Computed values

At the DFT (PBEsol) level, 2H-SiC (uniaxial strain ε = +2.4% along [1-100]) (remark: without LO-TO splitting) shows a highest phonon wavenumber at q = 0 (without LO–TO splitting) of 818 cm⁻¹. In experiments on unstrained SiC (3C (zinc blende), F-43m), the highest zone-centre phonon is 797.5 cm⁻¹ (292 K, FTIR reflectance).
At the PET-OMat-S (machine-learned potential) level, cubic RuTe2 (space group Pa-3) (ε_biax = +2% in the (001) plane) (remark: without LO-TO splitting) shows a highest phonon wavenumber at q = 0 (without LO–TO splitting) of 213 cm⁻¹. Measurements on unstrained RuTe2 (Pa-3) find a highest zone-centre phonon of 247 cm⁻¹ (single crystal, 80 K, far-infrared reflectance peak).